Sr2FeO4 (I4/mmm), neutral O vacancy by r2SCAN+U → vacancy-induced Δμ$_{tot}$ 2 μB
AgAuTe2 (P4/mmm) by r2SCAN+rVV10 → E$_{f}$ -0.02 eV/atom
NpSi$_{3}$ (Pm$\bar{3}$m, no. 221) by DFT-r2SCAN → maximum local magnetic moment 3.07 μB, saturation magnetization 0.00 T, absolute value of the spin polarization at E$_{F}$ 0.0 %, FM stabilisation energy against the most favourable competing order -280 meV per magnetic atom
LaPt$_{2}$Sn (P6$_{3}$/mmc, no. 194) by DFT-r2SCAN → total magnetic moment per atom 0.00 μB per atom
Ag2SiSe3 (P-1) by r2SCAN+rVV10 → mass per unit volume 5.90 g cm⁻³, formation energy with respect to competing phases 22 meV/atom, cohesion energy 3.52 eV/atom
CeZr3 (Pm-3m) by DFT-PBE → mass per unit volume 7.03 g cm⁻³, formation energy with respect to competing phases 118 meV/atom, cohesion energy 5.62 eV/atom, total DOS at the Fermi energy 1.96 per eV per atom
MoSe2, doped with 10^18 cm⁻³ Nb, grown at 900 °C with anion share 0.7 by VASP (PBEsol with hybrid band edges) → log10 p (cm^-3) 17.32, acceptor level E$_{A}$ 0.147 eV, log₁₀(solubility/cm⁻³) 20.56, supersaturation (μ − μ$_{sat}$) -1.16 eV
Hg$_{4}$OF$_{6}$ (P$\bar{4}$3m, no. 215) by DFT-r2SCAN → volume per atom 16.0 Å³ per atom; vs experiment: Hg4OF6 (P63mc): volume 14.19 Å³/atom (diffraction)
Ca2Sb (I4/mmm), face: (0 0 1) by a learned potential, on slabs that it relaxed and DFT didn't → area-weighted surface energy of the Wulff shape (MLIP-relaxed slabs, no DFT relaxation) 0.68 J m-2, Wulff area fraction of the main facet family from slabs relaxed with a machine-learning potential but not with DFT 27 %, equilibrium morphology flatness from MLFF-optimised slabs without DFT re-optimisation 1.03, elongation of the Wulff construction from slabs optimized with a machine learning interatomic potential but not with DFT 1, Wulff shape sphericity (MLIP-relaxed slabs, no DFT relaxation) 0.93, A({001})/A$_{total}$ in the Wulff construction (slabs relaxed by MLIP only, not DFT) 27 %
ZrPtGe (F$\bar{4}$3m, no. 216) by r2SCAN+rVV10 → mass per unit volume 10.24 g cm⁻³, formation energy with respect to competing phases -189 meV/atom, cohesion energy 6.50 eV/atom
AcPdP (I4$_{1}$md, no. 109) by DFT-r2SCAN → mass per unit volume 8.82 g cm⁻³, cohesion energy 5.04 eV/atom, total DOS at the Fermi energy 0.236 per eV per atom
ZnTe grown at 1000 °C (anion share 1) with Cu at a doping level of 10^18.3 cm⁻³ by VASP (PBEsol with hybrid band edges) → log10 p (cm^-3) 17.88, log₁₀(solubility/cm⁻³) 20.00, supersaturation (μ − μ$_{sat}$) -0.713 eV
Ca$_{2}$CdAs$_{2}$ (Cmc2$_{1}$, no. 36) by DFT-r2SCAN → mass per unit volume 4.46 g cm⁻³, formation energy with respect to competing phases -54 meV/atom, cohesion energy 3.32 eV/atom
AcPt$_{2}$Si$_{2}$(010) surface (C2/m, no. 12) by DFT-r2SCAN → work function φ 3.88 eV
Ba$_{3}$Rh$_{7}$B$_{6}$(111) surface (F222, no. 22), alt. termination by DFT-r2SCAN → surface energy 1.08 J m-2
Tl$_{2}$PdSe$_{2}$ (Cmmm, no. 65) by r2SCAN+rVV10 → volume per atom 25.6 Å³ per atom
RbCaH3 (Pm-3m) by DFT-HSE06 → calculated band-gap energy 4.46 eV
Tm$_{5}$Pd$_{2}$Cd (I4/mcm, no. 140) by DFT-r2SCAN (remark: 4f moments left out) → total magnetic moment per atom 0.07 μB per atom
zinc-doped InAs containing 47 mol% GaAs, with a dopant concentration of 10^18.6 cm⁻³, grown at 700 °C and anion share 0.3 by VASP (PBEsol with hybrid band edges) → log10 p (cm^-3) 18.60, acceptor level E$_{A}$ 0.0190 eV, log10 of the compensating charge density in cm⁻³ 15.37, log₁₀(solubility/cm⁻³) 19.71, supersaturation (μ − μ$_{sat}$) -0.354 eV
Pb$_{2}$CdO$_{2}$I$_{2}$ (C2/m, no. 12) by r2SCAN+rVV10 → volume per atom 25.4 Å³ per atom
tetrasodium orthosilicate (Na$_{4}$SiO$_{4}$) (C2/c, no. 15) by DFT-r2SCAN → total magnetic moment per atom 0.00 μB per atom
Sr8(CN2)Te7 (R-3m), Sb on Te's site by the study of a defect (r2SCAN+rVV10, against HSE06's band edges) → ΔH$_{f}$ of the defect at E$_{F}$ = E$_{VBM}$ + E$_{g}$/2 in its most favorable growth limit 0.45 eV, defect luminescence band maximum 1.14 eV, classical barrier for nonradiative carrier capture 0.80 eV
AcRhGe(101) surface (Pnma, no. 62) by DFT-r2SCAN → surface energy 0.67 J m-2
RaPb3 (Pm-3m) by r2SCAN+rVV10 → mass per unit volume 10.25 g cm⁻³, cohesion energy 3.10 eV/atom, total DOS at the Fermi energy 0.24 per eV per atom